Simulation summary

Q: What does r²SCAN give for NaBa2Cu3S5 (C2/m)?
A: The cell volume per atom is 21.3 Å3/atom.
As measured, it has a volume of 21.35 Å³/atom (293 K, diffraction).

Task: estimate the B3LYP result for Na2CdSnS4 (C2, monoclinic).
Answer: cell volume per atom 28.1 Å3/atom

Task: estimate the HSEsol result for vacancy-ordered double perovskite Rb2SnBr6 (Fm-3m).
Answer: cell volume per atom 33.4 Å3/atom

Task: estimate the LAK result for In2BP3O12 (P63/m, hexagonal).
Answer: cell volume per atom 12.7 Å3/atom
As measured, it has a volume of 12.42 Å³/atom (293 K, diffraction).

Task: estimate the BEEF-vdW result for barium magnesium tetrafluoride (Cmc21, orthorhombic).
Answer: cell volume per atom 15.7 Å3/atom
Experimentally, it has a volume of 14.47 Å³/atom (150 K, diffraction).

Q: What does HSE06 give for fluorite europous fluoride?
A: The cell volume per atom is 16.8 Å3/atom.
When it is measured, the volume is 16.23 Å³/atom (diffraction).

Task: estimate the optB88-vdW result for antimony arsenide (R3m, rhombohedral).
Answer: cell volume per atom 27.1 Å3/atom
In the lab, SbAs (R-3m) shows a volume of 25.35 Å³/atom (diffraction).

Q: What does LAK give for lithium zinc nitride (F-43m, cubic)?
A: The cell volume per atom is 9.9 Å3/atom.
When LiZnN (F-43m) is measured, the volume is 9.67 Å³/atom (diffraction).

Task: estimate the r²SCAN result for double perovskite Ba2CoWO6.
Answer: cell volume per atom 13.3 Å3/atom
In experiments on it, the volume is 13.33 Å³/atom (diffraction).

Q: What does B3LYP give for Ca4PrO(BO3)3 (Cm)?
A: The cell volume per atom is 13.2 Å3/atom.
Measurements on Ca4PrO(BO3)3 (Cm) find a volume of 13.05 Å³/atom (296 K, diffraction).

Task: estimate the r2SCANh result for malayaite (CaSnSiO5).
Answer: cell volume per atom 12.2 Å3/atom
In the lab, it shows a volume of 12.16 Å³/atom (diffraction).

Task: estimate the optB88-vdW result for RuIn3 (P42/mnm, tetragonal).
Answer: cell volume per atom 23.0 Å3/atom

Q: What does r2SCANh give for NaYbP2S6 (P-1, triclinic)?
A: The cell volume per atom is 22.4 Å3/atom.

Task: estimate the PBE+D3 result for layered perovskite Sr2RuO4 (I4/mmm).
Answer: cell volume per atom 13.6 Å3/atom
Experimentally, it has a volume of 13.60 Å³/atom (diffraction).

Q: What does r2SCAN+rVV10 give for bismuth selenide iodide (Pnma, orthorhombic)?
A: The cell volume per atom is 33.0 Å3/atom.
Experimentally, BiSeI (Pnma) has a volume of 32.34 Å³/atom (293 K, diffraction).

Task: estimate the PBE+D3 result for MnSn2 (I4/mcm).
Answer: cell volume per atom 19.1 Å3/atom
In experiments on it, the volume is 19.94 Å³/atom (157 K, diffraction).

Q: What does HSEsol give for perovskite NaOsO3?
A: The cell volume per atom is 10.6 Å3/atom.

Q: What does r²SCAN give for niobium(V) fluoride (C2/m, monoclinic)?
A: The cell volume per atom is 14.3 Å3/atom.
Measurements on it find a volume of 14.72 Å³/atom (diffraction).

Task: estimate the vdW-DF2 result for silicon(IV) iodide (Pa-3, cubic).
Answer: cell volume per atom 46.6 Å3/atom
As measured, SiI4 (Pa-3) has a volume of 42.98 Å³/atom (diffraction).

Q: What does SCAN give for spinel zinc gallium oxide?
A: The cell volume per atom is 10.3 Å3/atom.

Task: estimate the r2SCAN, at 300 K with vibrations result for H-phase Ti2AlN.
Answer: cell volume per atom 13.2 Å3/atom

Task: estimate the rev-vdW-DF2 result for A15 vanadium-gallium (Pm-3n, cubic).
Answer: cell volume per atom 13.4 Å3/atom

Task: estimate the optB88-vdW result for potassium lutetium double tungstate (C2/c, monoclinic).
Answer: cell volume per atom 13.0 Å3/atom
Measurements on it find a volume of 12.78 Å³/atom (293 K, diffraction).

Task: estimate the r²SCAN result for Ba2YCu4O8 (Cmmm).
Answer: cell volume per atom 13.4 Å3/atom
In the lab, it shows a volume of 13.47 Å³/atom (diffraction).

Task: estimate the MACE-MPA-0 (a learned potential that was trained on PBE), at its own relaxed structure and not DFT's result for cubic Laves phase NbCo2.
Answer: cell volume per atom 12.8 Å3/atom
Measurements on it find a volume of 12.95 Å³/atom (diffraction).

Task: estimate the PET-OMat (a learned potential that was trained on PBE), at its own relaxed structure and not DFT's result for ZrAu2 (I4/mmm, tetragonal).
Answer: cell volume per atom 19.0 Å3/atom

Q: What does HSE06 give for bismuth tellurium iodide (P3m1, trigonal)?
A: The cell volume per atom is 42.8 Å3/atom.

Task: estimate the HSE06+D3 result for NaSc(SeO3)2 (Pnma, orthorhombic).
Answer: cell volume per atom 13.8 Å3/atom
When it is measured, the volume is 14.24 Å³/atom (298 K, diffraction).

Q: What does r2SCAN0 give for europium(III) vanadate (I41/amd, tetragonal)?
A: The cell volume per atom is 13.7 Å3/atom.

Q: What does rVV10 give for L12 ScPt3 (Pm-3m)?
A: The cell volume per atom is 16.6 Å3/atom.
Experimentally, it has a volume of 15.50 Å³/atom (diffraction).

Task: estimate the PET-OMATPES (a learned potential that was trained on r2SCAN), at its own relaxed structure and not DFT's result for MgZn2-type ScOs2.
Answer: cell volume per atom 16.6 Å3/atom

Q: What does HSE06+D3 give for MgO (Fm-3m)?
A: The cell volume per atom is 8.9 Å3/atom.
In experiments on it, the volume is 9.33 Å³/atom (diffraction).